First-principles data

Zr₂Ge (zirconium germanide) in P4/nmm / r²SCAN / calculated band gap E_g: 0.00 eV
YF₃ (yttrium fluoride) in P6₃/mmc / r²SCAN / calculated band gap E_g: 8.23 eV
intermetallic InBi in P4/nmm, (100) plane strained biaxially by +4.5% / PBEsol / calculated band gap E_g: 0.00 eV
marcasite FeS₂, uniaxially strained by +2.4% along [010], zero transverse strain / r²SCAN / calculated band gap E_g: 1.26 eV
W₂S₂SeTe in P3m1, (0001) plane strained biaxially by -3% / PBE0@PBE / calculated band gap E_g: 1.91 eV
Hf2Ti2C3 in C2/m / WC / calculated band gap E_g: 0.00 eV
Po3AsP in P2/c, +0.75% biaxial strain in the (100) plane / rev-vdW-DF2 / calculated band gap E_g: 0.00 eV
intermetallic IrRhNiAg in Cmm2 / HSE06 / calculated band gap E_g: 0.00 eV
intermetallic ZrBi in P2₁3 / HSE06 / calculated band gap E_g: 0.00 eV
Zn₂HgTe₃ (zinc mercury telluride) in P1 / HSE06 / calculated band gap E_g: 0.67 eV
NbW2S3Te3 in Cm, +2.4% biaxial strain in the (100) plane / HSE06+D3(BJ) / calculated band gap E_g: 0.00 eV
ordered In₀.₇₅Al₀.₂₅P in R3̄m, at 6 gigapascals / PBEsol / calculated band gap E_g: 0.00 eV [observed: In0.75Al0.25P (alloy, P63mc): band gap = 2.05 eV (nanostructure, 300 K, cathodoluminescence)]
CsGeH in P21/m / HSE03 / calculated band gap E_g: 0.78 eV
beta-Nb₂C, strained +1.12% in shear between [112̄0] and [11̄00] / MS2 / calculated band gap E_g: 0.00 eV [observed: unstrained NbC0.5 (alloy, orthorhombic): band gap = 0 eV (a metal, no gap)]
WFeIr6 in P4/mmm / PBEsol+DMFT / calculated band gap E_g: 0.00 eV
ordered Ni₃Si₀.₅Ge₀.₅ in R3̄m, uniaxial strain ∥ [0001]: +1.5% / PBEsol / calculated band gap E_g: 0.00 eV